compound	symmetry	functional	average volume per atom [A^3/atom]	measured
Rb$_{2}$LiAs	Cmcm	DFT-PBEsol	33.0	-
Al6P5As	C2	GFN1-xTB (tight binding)	21.4	-
CuAu$_{3}$	P6$_{3}$/mmc	EAM (force field)	15.3	CuAu3 (Pm-3m): volume 15.58 Å³/atom (diffraction)
Cd3SSeTe	Cc	Stillinger-Weber (force field)	28.6	-
ordered MgS$_{0.8}$Te$_{0.2}$	I4/m	PET-OMAD-S (machine-learned potential)	19.1	-
Ba2PdGe	R3m	PET-MAD-S 1.6 (machine-learned potential)	39.3	-
potassium niobate	R$\bar{3}$	DFT-PBEsol	14.9	KNbO3 (P4mm): volume 12.98 Å³/atom (diffraction)
NbMoC2	P-62m	DFT-PBEsol	10.7	-
LiCu$_{2}$Ag$_{2}$Zn$_{4}$	Immm	r²SCAN+SOC	14.0	-
TaSnS$_{4}$	P2$_{1}$/m	rVV10	22.0	-
RhSbSe$_{4}$	C2/m	HSE06+D3	23.6	-
LaNiSnSi	Cmcm	MACE-MPA-0 (machine-learned potential)	21.2	-